Calculated properties

GaB3As3P in P3m1
functional: HSE06
volume: 15.1 A^3/atom

hexagonal IrGe in P63/mmc, No. 194
functional: SevenNet-0 (machine-learned potential)
volume: 16.6 A^3/atom
measured: IrGe (Pnma): volume = 15.37 Å³/atom (diffraction)

gamma-H4NBr in P4/nmm, No. 129, -0.75% uniaxial deformation along [100]
functional: rVV10
volume: 11.0 A^3/atom
measured: unstrained H4NBr (P4/nmm): volume = 11.70 Å³/atom (diffraction)

tetragonal CuGa2PSe2 in I-4m2, No. 119
functional: Hartree-Fock
volume: 23.6 A^3/atom

monoclinic CuAlTe2 in Pm, No. 6, at a pressure of 0.5 GPa
functional: r²SCAN+D3(BJ)
volume: 25.6 A^3/atom

Mn3RuSn8 in P422
functional: r2SCAN
volume: 20.5 A^3/atom

orthorhombic ordered Si3Sn0.5Ge1.5C in Fmm2, No. 42
functional: r2SCAN
volume: 18.6 A^3/atom

tetragonal CuScCl4 in I-4, No. 82
functional: PET-OMat-S (machine-learned potential)
volume: 29.7 A^3/atom

trigonal W2TiSiC4 in P3m1, No. 156, under biaxial strain of +2% in the (0001) plane
functional: HSE06
volume: 12.4 A^3/atom

orthorhombic Tl2Au4SbBi in Fmmm, No. 69
functional: PET-MAD-S 1.6 (machine-learned potential)
volume: 25.1 A^3/atom

Lu2Mg in P63/mmc
functional: SevenNet-0 (machine-learned potential)
volume: 27.5 A^3/atom

cubic Hf3ZrN in Pm-3m, No. 221
functional: vdW-DF3-opt1
volume: 17.8 A^3/atom